Simulation summary

SevenNet-l3i5 (machine-learned potential) predicts that Ba₂Zn₂GePb (#38) has an atomic volume of 31.4 A^3/atom.

PBEsol gives Rb2YScSe4 (P2/m) (-1.2% uniaxial strain along [001]) an atomic volume of 28.0 A^3/atom.

HSE06 gives La₂PbTiO₆ (#148) a calculated band gap of 3.18 eV.

r²SCAN predicts that Zn₂GaAl₂ (#10) has an enthalpy of formation of 0.15 eV/atom.

GFN1-xTB (tight binding) gives In₄NP₂As (#8) a G_VRH of 21.48 GPa, a Hill-averaged Young's modulus of 57.77 GPa, a ν (Hill average) of 0.345, an estimated Vickers hardness (empirical correlation) of 3.243 GPa, a polycrystalline longitudinal sound velocity of 4.163 km s⁻¹ and a polycrystalline shear wave velocity of 2.026 km s⁻¹.

LDA predicts that CsCaCO₃F (#187) (remark: doubtful: it includes the strain energy of another functional's geometry) has an enthalpy of formation of -2.68 eV/atom.

LDA gives NaCl-type GaTe (-3% uniaxial strain along [111]) (remark: without LO-TO splitting) a highest-frequency Γ mode without LO–TO splitting of 103 cm^-1. As measured, unstrained GaTe (monoclinic layered, C2/m) has a highest zone-centre phonon of 283 cm⁻¹ (single crystal, 300 K, micro-Raman).

rVV10 gives ZrPt₂S₃Se₃ (#156) an atomic volume of 22.0 A^3/atom.

PBEsol gives B1 MgTe (at 0.5 GPa) a calculated smallest direct gap of 2.287 eV. Experiment gives MgTe (F-43m) at ambient pressure a band gap of 3.6 eV.

optPBE-vdW predicts that Sr₂Sc₂InGa (#74) has a D(E) averaged from about 0.4 eV below to about 0.4 eV above EF of 0.761 states/eV per atom and an enthalpy of mixing ΔH_mix from the P4/nmm end members SrScIn and SrScGa of 5.998 meV atom⁻¹.

PBEsol predicts that ZrTaC2 (P4mm) (on the lattice of TiTaC2) has a D(E) averaged from about 0.4 eV below to about 0.4 eV above EF of 0.255 states/eV per atom.

HSE06 gives Au₂InSn₃ (#115) a calculated band gap of 0.00 eV.

r2SCAN+D3(BJ) gives Be₂Br₃I (#8) (remark: without LO-TO splitting) a highest-frequency Γ mode without LO–TO splitting of 576 cm^-1.

r²SCAN gives PdPtF6 (R-3) (+0.5% uniaxial strain along [0001]) a unit-cell parameter a of 5.021 angstrom, a unit-cell edge length c of 14.56 angstrom, a calculated density of 6.514 g cm⁻³, a mean nearest-neighbour (NN) spacing of 1.988 angstrom, a d_min(F–first shell) of 1.971 angstrom and a maximum first-shell F–neighbour separation r_max of 2.108 angstrom. When unstrained PdPtF6 (LiSbF6 type, R-3) is measured, a = 5.04, c = 14.18 Å.

PBEsol+D3 gives LiAuH₂ (#166) (-3% uniaxial strain along [11-20], other dimensions held) (remark: without LO-TO splitting) a highest-frequency Γ mode without LO–TO splitting of 2034 cm^-1.

r2SCAN+D3(BJ) predicts that Al₅AsSb₄ (#160) (at 1.5 GPa) has a calculated smallest direct gap of 0.934 eV.

LDA predicts that cubic perovskite CsMgCl3 (Pm-3m) has a conduction-band effective mass of 0.36 m_e.

HSE06 predicts that AgHg2InSe4 (I-42m) (-1% biaxial strain in the (001) plane) has a calculated band gap of 0.43 eV.

r²SCAN predicts that N₂H₈AtCl (#216) has a conduction-band effective mass of 0.31 m_e.

PBEsol gives Sc₂Fe₂Al (#71) a B0 of 117 GPa.

PBEsol predicts that Zr₂AlN (#160) has an enthalpy of formation of -1.18 eV/atom.

PBEsol+DMFT gives SrHfNb₂O₈ (#164) a long-time d-shell moment in the paramagnet (maximum over sites) of 0.000 μ_B and a highest instantaneous on-site magnetic moment of the d electrons of 1.399 μ_B.

PBEsol gives Ba₄Zn₃Bi₃ (#8) an enthalpy of formation of -0.49 eV/atom.

PBEsol on HSE06 bands + SOC predicts that Al₂PAs (#115) (at 2 GPa) has an electron mobility averaged over all directions at 300 K of 745.1 cm²/Vs, an electron mobility (⊥ c, 300 K) of 622.3 cm²/Vs, a c-axis component of the electron mobility tensor at 300 K of 990.6 cm²/Vs, a directionally averaged hole mobility at 300 K of 171.2 cm²/Vs and a 300 K ab-plane hole mobility μh of 179.0 cm²/Vs.